DFT results

[rVV10] InAl2Sb3 (P3m1, trigonal): average volume per atom = 26 Å³/atom
[revPBE] SnSiO4 (F-43m, cubic) (remark: doubtful): hole effective mass (harmonic mean over directions) = 2.214 mₑ
[PBE] TiSiO4 (F-43m, cubic) (remark: doubtful: it includes the strain energy of another functional's geometry): formation energy from the elements = -2.9 eV per atom
[revPBE] W2Ir3Cu3 (P-4m2, tetragonal), P = 15 GPa: computed energy band gap = 0.0 eV
[SevenNet-l3i5 (machine-learned potential)] LiRh (P-6m2, hexagonal), (0001) plane strained biaxially by -1%: average volume per atom = 13 Å³/atom
[PBEsol] ZrSi2Ge3 (Cm, monoclinic): ρ = 5.010 g cm⁻³, mean nearest-neighbor separation = 2.447 angstrom, cell parameter a = 18.04 angstrom, b = 3.820 angstrom, lattice parameter c = 7.660 angstrom, interaxial angle β in the conventional cell = 113.5 °
[PBE] Pb7S4Se3 (R-3m): average volume per atom = 28 Å³/atom
[MACE-MPA-0 (machine-learned potential)] Sn2CGe (P3m1, trigonal): bulk modulus B = 65 GPa
[PBE+D3(BJ)] tetragonal BiOCl (P4/nmm), at 4 GPa: computed direct band gap = 2.954 eV [lab value: BiOCl (P4/nmm) at ambient pressure: smallest direct gap 3.5 eV (298 K, optical absorption)]
[MS2] Li2ScBiS4 (C2/m, monoclinic): average electron effective mass = 0.98 mₑ
[PBEsol] SiO2 (Cc), -1.5% uniaxial strain along [100] (remark: doubtful): b = 8.826 angstrom, lattice parameter c = 8.449 angstrom [lab value: SiO2 (Cc): a = 18.49, b = 4.991 Å (single crystal, single-crystal X-ray diffraction, on the paper's own axes)]
[PBE] MoP (P6_3/mmc, hexagonal), P = 10 GPa: density of electronic states g(E) within roughly 0.4 eV on either side of the Fermi level = 0.416 states/eV per atom